First-principles data

Task: estimate the vdW-DF-cx result for intermetallic PtBi2 in Pnnm (remark: doubtful).
Answer: density of states N(E) averaged over approximately EF ± 0.2 eV 0.392 states/eV per atom

Task: estimate the HSE06 result for a bismuth substitutional on magnesium in wurtzite-derived MgGeN2 (sublattice concentration 1/8).
Answer: calculated maximum bandgap in the neighbourhood of the Fermi energy 1.217 eV, calculated HOMO-LUMO gap 1.177 eV, total spin magnetic moment of the cell 1 μB and highest spin magnetic moment among all atomic sites 0.190 μB
As measured, MgGeN2 (Pna21) has a band gap of 4.28 eV (film, optical transmittance).

Q: What does HISS give for neutral germanium on the calcium site in Ca6GeO8 in Fm-3m (supercell of 30 atoms)?
A: The calculated maximum bandgap in the neighbourhood of the Fermi energy is 3.311 eV and the calculated HOMO-LUMO gap is 3.311 eV.

Task: estimate the HSE06+D3 result for hafnium tin sulfide (HfSnS4) in Pmc21.
Answer: calculated E_gap 1.17 eV

Task: estimate the rev-vdW-DF2 result for Sb substituting for Pb (6-fold site) in Pd3Pb2Se2 in R-3m (1 in 8) (remark: doubtful: it includes the strain energy of another functional's geometry).
Answer: substitution energy E_sub 0.43 eV

Task: estimate the PBEsol+U result for a gallium substitutional on tin in tin titanium oxide (Sn2TiO4) in P42/mbc (sublattice concentration 1/8).
Answer: total spin magnetic moment of the cell 0.999 μB and highest spin magnetic moment among all atomic sites 0.301 μB

Task: estimate the WC result for a neutral missing iodine atom in KICl2 in C2/c (supercell of 32 atoms) (remark: doubtful: the moment doesn't fit the electron count, so bands are partly filled on this k-mesh).
Answer: total spin magnetic moment of the cell 0.599 μB and highest spin magnetic moment among all atomic sites 0.171 μB

Q: What does PBEsol give for a neutral missing palladium atom (site 1 of 3) in intermetallic Sr2Pd4AuGa3 in P-4m2 (supercell size: 30 atoms, reference: pure elements)?
A: The ΔEf is 1.44 eV.